Computed values

At the PBEsol level, praseodymium hexaboride (PrB6) (Pm-3m) shows an atomic volume of 9.9 A^3/atom. In the lab, it shows a volume of 10.00 Å³/atom (diffraction).

At the PBE level, CoNi3Si4 (Pm) shows an atomic volume of 12.1 A^3/atom.

At the MACE-MPA-0 (machine-learned potential) level, NbZrCN (R3m) (at 2.5 GPa) shows an atomic volume of 11.7 A^3/atom.

According to PBE+U, Cr2MoO6 (Aea2) has an atomic volume of 12.6 A^3/atom.

According to PET-OMat-S (machine-learned potential), cesium hexabromoplatinate (Cs2PtBr6) (Fm-3m) has an atomic volume of 37.5 A^3/atom.

According to PET-OMat-S+D3(BJ) (machine-learned potential), Na3AlP2 (C2/c) (-1.5% biaxial strain in the (001) plane) has an atomic volume of 20.7 A^3/atom. As measured, unstrained Na3AlP2 (Ibam) has a volume of 22.63 Å³/atom (diffraction).

According to LDA, bcc copper (at 9 gigapascals) has an atomic volume of 10.7 A^3/atom. Experimentally, Cu (Fm-3m) at ambient pressure has a volume of 11.60 Å³/atom (diffraction).

According to PBE+D4, InTe (P-6m2) (+1.5% biaxial strain in the (0001) plane) has an atomic volume of 36.0 A^3/atom. Experimentally, unstrained InTe (Fm-3m) has a volume of 29.22 Å³/atom (diffraction).

At the PBEsol level, TiSnS4 (Imma) shows an atomic volume of 21.5 A^3/atom.

At the PW91 level, Al3P2As (P3m1) ((0001) in-plane biaxial strain of -0.8%) shows an atomic volume of 21.4 A^3/atom.

According to MACE-MPA-0 (machine-learned potential), ordered Hf0.5Ti0.5O2 (Cm) ((010) in-plane biaxial strain of +2%) has an atomic volume of 13.9 A^3/atom.

According to PBE, NiCu2Al (P2/m) (+0.5% biaxial strain in the (001) plane) has an atomic volume of 12.2 A^3/atom.

At the PET-OMat-S (machine-learned potential) level, MoRuSe2Te2 (P2/m) shows an atomic volume of 21.8 A^3/atom.

According to MACE-MPA-0 (machine-learned potential), ordered CdSe0.5Te0.5 (P3m1) has an atomic volume of 33.5 A^3/atom.

According to LDA, Ni2In3 (P-3m1) (at 9 gigapascals) has an atomic volume of 15.9 A^3/atom. Measurements on Ni2In3 (P-3m1) at ambient pressure find a volume of 17.65 Å³/atom (diffraction).

At the PET-OMAD-S+D3(BJ) (machine-learned potential) level, AlB4N3As2 (Cm) (at 4 GPa) shows an atomic volume of 11.5 A^3/atom.

According to PET-MAD-S 1.6 (machine-learned potential), HgZnSSe (P3m1) ((11-20) in-plane biaxial strain of +0.5%) has an atomic volume of 24.4 A^3/atom.

At the AM05 level, Ba2SnTiO6 (Fm-3m) shows an atomic volume of 13.5 A^3/atom.

According to r2SCAN, scandium tantalate (ScTaO4) (Cmmm) has an atomic volume of 11.9 A^3/atom.

At the Stillinger-Weber (force field) level, Zn5S3Se2 (R3m) (+1% uniaxial strain along [1-100]) shows an atomic volume of 21.1 A^3/atom.

At the PET-OMAD-S (machine-learned potential) level, cubic perovskite strontium molybdate(IV) shows an atomic volume of 12.4 A^3/atom.

According to r2SCAN, lithium bismuthate (LiBiO3) (R-3c) has an atomic volume of 11.9 A^3/atom.

At the PET-OMAD-S (machine-learned potential) level, Ta2NbW3 (Cmmm) shows an atomic volume of 16.5 A^3/atom.

According to LDA, AlGa2N3 (P3m1) has an atomic volume of 10.9 A^3/atom.

At the Tersoff (force field) level, ordered Ge0.125Si0.875 (P-43m) ((001) in-plane biaxial strain of -3.6%) shows an atomic volume of 19.6 A^3/atom.

At the PBE level, Cd2Bi (P63/mmc) shows an atomic volume of 27.1 A^3/atom.

According to GFN1-xTB (tight binding), In2AlP3 (I-4m2) has an atomic volume of 24.6 A^3/atom.

At the PBE level, Ga3AlP2As2 (Pm) (+1.6% biaxial strain in the (001) plane) shows an atomic volume of 22.8 A^3/atom.

According to PBE, hexagonal-diamond Ge (P63/mmc) has an atomic volume of 24.0 A^3/atom. Measurements on Ge (Fd-3m) find a volume of 22.64 Å³/atom (298 K, diffraction).

At the CHGNet 0.3.0 (machine-learned potential) level, MnFePtCo (P4mm) ([001] axis strained uniaxially by -1.5%) shows an atomic volume of 13.0 A^3/atom.

At the PBEsol level, TaMoN2 (P-6) ([11-20] axis strained uniaxially by +2%) shows an atomic volume of 11.0 A^3/atom.

At the PET-OMat-S (machine-learned potential) level, RuCoPdNi (Pmmm) ((001) in-plane biaxial strain of +1.5%) shows an atomic volume of 13.0 A^3/atom.